HSEsol predicts that Ga8InBe15Cu8Te32 (space group P-4, #81) has a calculated band gap of 0.0 eV.

r2SCAN+U gives VRh15Ni8O32 (space group Cm, #8) a bulk modulus of 189 GPa.

DFT-r2SCAN predicts that Cs2CdFeC6N6 (space group Fm-3m, #225) has an electronic permittivity by r2SCAN of 2.81.

DFT-HSE06 predicts that Zn2Ge3O8 (space group P4_332, #212) has a volume of 11 Å³ per atom. Measurements on it find a volume of 10.65 Å³/atom (diffraction).

DFT-r2SCAN gives the (10-17) surface of Pd6Te (space group R-3m, #166) a work function of 4.9 eV.

r2SCANh predicts that ordered BaZr0.75Ti0.25O3 (space group I4mm, #107) has a magnetic moment of 0.0 μB per atom.

r2SCAN+U+rVV10 predicts that the (101) surface of WFe2O6 (space group P4_2/mnm, #136) has a surface energy of 1.3 J/m².

DFT-r2SCAN gives HfAl7Cd16Ag8O32 (space group I-42m, #121) a density of 6.31 g/cm³, an energy above competing phases of 115 meV/atom, a cohesive energy of 4.18 eV/atom and a states at Fermi level of 0.03 per eV per atom.